First-principles data

With optB88-vdW, we obtain for tetragonal N₂Sr₂Zn (#139) a V/N of 19.3 Å³/atom. Experiment gives it a volume of 19.24 Å³/atom (diffraction). Calculations on an isolated sheet of rhombohedral indium monoselenide (#160) (2-layer slab) with GLLB-SC yield an electron effective mass of 0.18 m_e. With DFT (PBEsol), we obtain for a neutral O vacancy defect (Vac(O)) in rhombohedral FeO₃Sb (#161) (cell size N_atoms = 30) a largest on-site spin moment of 3.644 Bohr magnetons. With r2SCAN meta-GGA, we obtain for a (0 1 0) slab of monoclinic HfS₄Ti (#7) (slab thickness = 12.4 Å) a CBM depth below vacuum of 5.23 eV. With LAK, we obtain for a (112̄0) slab of trigonal CdHgSTe (#156) (slab thickness = 8.7 Å) a computed band gap of 1.44 eV. With r2SCAN meta-GGA, we obtain for the (0001) surface of Te (P3121) (4.0 Å film) an E_vac − EF of 4.26 eV. When Te (A8, P3121) is measured, the work function is 4.76 eV (photoelectric). Calculations on monoclinic C₂Si₃Sn (#8) with rSCAN yield a computed band gap of 0.00 eV. With BLYP, we obtain for a (112̄0) slab of rhombohedral CdPbSSe (#160) (slab thickness = 8.5 Å) an ionisation energy of 5.02 eV.